First-principles data

Pd$_6$B (101) (C2/c, no. 15)
functional: DFT (r2SCAN)
specific surface energy: 1.6 J m-2

HfMoAl (Imma, no. 74)
functional: DFT (r2SCAN)
volume per atom: 18 Å^3/atom

GeSCl2 (Pnna), Ga on Ge's site
functional: the study of a defect in DD-RSH-CAM (with r2SCAN+rVV10's lattice and size correction)
DD-RSH-CAM donor transition level below the conduction band minimum: 3.94 eV
defect acceptor level above the VBM (DD-RSH-CAM): 2.28 eV
min(E$_T$ − E$_V$, E$_C$ − E$_T$) for the deepest defect level in DD-RSH-CAM: 2.28 eV

Ag$_{24}$RhSb$_7$O$_{32}$ (P1, no. 1)
functional: DFT (r2SCAN)
density: 7.62 g/cc
energy above the lowest-energy combination of other phases: 14 meV per atom
cohesion energy: 3.58 eV per atom

Zr$_4$RhAg (P4/mmm, no. 123)
functional: DFT (r2SCAN)
bulk modulus B: 122 GPa

Ca$_2$Bi$_2$O$_5$ (001) (P$\bar{1}$, no. 2)
functional: DFT (r2SCAN)
specific surface energy: 0.6 J m-2

ErAgTe$_2$ (001) (P$\bar{4}$2$_1$m, no. 113)
functional: DFT (r2SCAN)
non-dissociative CH$_4$ adsorption energy with the r2SCAN functional: -0.19 eV

arsenopyrite-type rhodium diphosphide
functional: DFT (r2SCAN)
density: 6.04 g/cc
energy above the lowest-energy combination of other phases: -38 meV per atom
cohesion energy: 4.81 eV per atom
measured: density = 6.12 g/cm³ (arsenopyrite, 298 K)

Ta$_2$Te (P4/nmm, no. 129)
functional: r2SCAN+rVV10
bulk modulus B: 73 GPa

Dy$_4$NiGa$_{12}$ (Im$\bar{3}$m, no. 229)
functional: DFT (r2SCAN)
volume per atom: 18 Å^3/atom

Y$_3$HfN$_4$ (R$\bar{3}$m, no. 166)
functional: DFT (r2SCAN)
density: 7.59 g/cc
energy above the lowest-energy combination of other phases: 15 meV per atom
cohesion energy: 6.70 eV per atom
electronic DOS g(E$_F$): 0.15 per eV per atom

BaNd2NiO5 (Immm)
functional: hybrid DFT (HSE06)
remark: 4f levels left out
computed band-gap energy: 3.5 eV

zirconium monochloride (ZrCl) (R$\bar{3}$m, no. 166), without spin polarization
functional: DFT (r2SCAN)
volume per atom: 24 Å^3/atom
measured: ZrCl (R-3m): volume = 22.37 Å³/atom (diffraction)

La2NiO4 (Cmce)
functional: r2SCAN+U
magnetic moment: 0.0 μB per atom

Sr$_{11}$LaFe$_6$Mo$_6$O$_{36}$ (P1, no. 1)
functional: r2SCAN+U
density: 5.78 g/cc
energy above the lowest-energy combination of other phases: 5 meV per atom

Ti$_2$Mn$_3$Ge (P6$_3$/mmc, no. 194)
functional: DFT (r2SCAN)
remark: the magnetic order is undecided
magnetic moment: 0.2 μB per atom

Ca7Sb3O2 (I4/mmm)
functional: DFT (r2SCAN)
density: 3.89 g/cc
energy above the lowest-energy combination of other phases: 54 meV per atom
cohesion energy: 4.17 eV per atom
electronic DOS g(E$_F$): 0.30 per eV per atom

ScNbNi$_6$ (P6$_3$/mmc, no. 194)
functional: DFT (r2SCAN)
density: 8.36 g/cc
energy above the lowest-energy combination of other phases: -3 meV per atom
cohesion energy: 5.14 eV per atom
electronic DOS g(E$_F$): 0.18 per eV per atom

Ca4In2N (I41/amd)
functional: DFT (r2SCAN)
magnetic moment: 0.0 μB per atom

beta-tantalum metal (P4$_2$/mnm, no. 136)
functional: DFT (r2SCAN)
formation energy from the elements: 0.0 eV per atom

calcium pyrovanadate (Ca$_2$V$_2$O$_7$) (P$\bar{1}$, no. 2)
functional: hybrid DFT (HSE06)
volume per atom: 13 Å^3/atom

LiNi$_3$Ga (Pnma, no. 62)
functional: DFT (r2SCAN)
volume per atom: 11 Å^3/atom

Rh$_3$SnB (100) (P4/mbm, no. 127)
functional: DFT (r2SCAN)
work function φ: 4.2 eV

AuSn$_3$ (I$\bar{4}$2m, no. 121)
functional: r2SCAN+rVV10
equilibrium crystal shape (ECS) elongation: 1
particle flatness (Wulff model): 1.06
relative area of the most exposed facet family in the Wulff construction: 34 %
surface energy weighted by Wulff facet area fractions: 0.606 J m-2
nanoparticle formation energy (size 5 nm): 0.130 eV per atom
sphericity of the Wulff shape: 0.97

ordered Mg$_{0.75}$Cd$_{0.25}$Te (P$\bar{4}$m2, no. 115), lithium interstitial
functional: r2SCAN+rVV10
excess volume of the cell with one added Li atom over the pristine cell: 14.5 Å^3
net spin moment change of the simulation cell after inserting one lithium atom: 0.00 μB

Ca$_3$Au$_2$Bi$_2$ (151) (Cmmm, no. 65)
functional: DFT (r2SCAN)
specific surface energy: 0.6 J m-2

Hf$_6$N (2$\bar{1}$$\bar{1}$2) (P$\bar{3}$1c, no. 163)
functional: DFT (r2SCAN)
work function φ: 4.0 eV

Ti$_3$Rh$_5$ (010) (Pbam, no. 55)
functional: DFT (r2SCAN)
work function φ: 3.9 eV

chalcopyrite ZnGeP2 (I-42d), (101) surface
functional: r2SCAN+rVV10
specific surface energy: 1.1 J m-2

ordered AgGaTe$_{1.5}$S$_{0.5}$ (C2, no. 5), bismuth at the tellurium position
functional: r2SCAN+rVV10, against HSE06's band edges
donor ionization energy: 1.30 eV
acceptor charge transition level referenced to the VBM: 0.88 eV
trap depth of the deepest defect level, relative to the nearest band edge: 0.56 eV

alpha-cobalt (P6$_3$/mmc, no. 194)
functional: DFT (r2SCAN)
mean energy for a set of vacant lattice sites: 1.98 eV

Zn2TiON2 (P63mc)
functional: DFT (r2SCAN)
magnetic moment: 0.0 μB per atom